Computed values

Calculations on antiperovskite Fe3SnN (Pm-3m) with GGA-PBE yield a mass density of 8.45 g cm⁻³, a signed distance to the hull of all other phases (positive above) of 48 meV per atom, a cohesive energy per atom of 4.64 eV per atom and a density of states at the Fermi level of 1.02 per eV per atom. Calculations on lithium metavanadate (LiVO₃) (#5) with r2SCAN+U yield a total magnetic moment per atom of 0.00 μ_B/atom. With r²SCAN, we obtain for AgPbF₆ (#84) a largest atomic magnetic moment of 0.60 μB, a saturation magnetisation μ_0M_s of 0.12 T and a lowest energy among non-FM spin configurations, referenced to FM of 2 meV per magnetic atom. Calculations on sodium thioantimonate (Na₃SbS₄) (#217) with r²SCAN yield a mass density of 2.85 g cm⁻³. In the lab, KSbS2 (C2/c) shows a band gap of 1.67 eV (polycrystal, 300 K, database entry flagged as not calculated). Calculations on KSbS₂ (#15) with HSE yield a calculated band gap Eg of 2.34 eV. With r²SCAN, we obtain for Cs₂NaP₇ (#8) a ΔEf of -0.49 eV per atom. With GGA-PBE, we obtain for Lu₂Zn₁₇ (#166) a mass density of 8.07 g cm⁻³, a signed distance to the hull of all other phases (positive above) of -18 meV per atom, a cohesive energy per atom of 1.63 eV per atom and a density of states at the Fermi level of 0.23 per eV per atom. With r²SCAN, we obtain for EuH2 (Pnma) a mass density of 6.38 g cm⁻³, a signed distance to the hull of all other phases (positive above) of -42 meV per atom and a cohesive energy per atom of 2.97 eV per atom. With r²SCAN, we obtain for TiVMn2Ga (I4mm) (remark: the magnetic order is undecided) a largest atomic magnetic moment of 3.27 μB, a saturation magnetisation μ_0M_s of 0.51 T and an unsigned degree of spin polarisation at EF of 45 %. Calculations on manganese(III) chloride (MnCl₃) (#70) with r²SCAN yield a calculated band gap Eg of 1.09 eV. Calculations on smithsonite (zinc carbonate) (#167) with HSE yield a calculated band gap Eg of 5.83 eV. Calculations on Cu4TiSe4 (I-42m) with r2SCAN+rVV10 yield a ΔEf of -0.56 eV per atom.